First-principles data

| compound | symmetry | system | method | result | experiment |
|---|---|---|---|---|---|
| In1 N6 Sc4 Y1 | C2, monoclinic | - | GGA-PBEsol | calculated smallest direct gap 1.395 eV | - |
| Si4 Ta2 Ti1 Zr1 | Pmm2, orthorhombic | [010] axis strained uniaxially by +0.75% | GGA-PBE | lattice constant a 3.621 Å; lattice constant b 7.687 Å; lattice constant c 4.667 Å; density 7.840 g/cm³; mean distance to the nearest neighbour 2.640 Å; shortest distance from Zr to its first shell of neighbours 2.683 Å | - |
| LiI (lithium iodide) | P63mc, hexagonal | +2.4% (0001) biaxial strain, out-of-plane dimension fixed | TPSS | calculated smallest direct gap 4.580 eV | LiI (P63mc): optical gap 6.12 eV (film, exciton spectrum) |
| cuprite (red copper oxide) | - | uniaxially strained by +1.5% along [001], zero transverse strain | PBE+D3(BJ) | calculated smallest direct gap 0.491 eV | unstrained Cu2O (Pn-3m): band gap 2.0 eV (bulk) |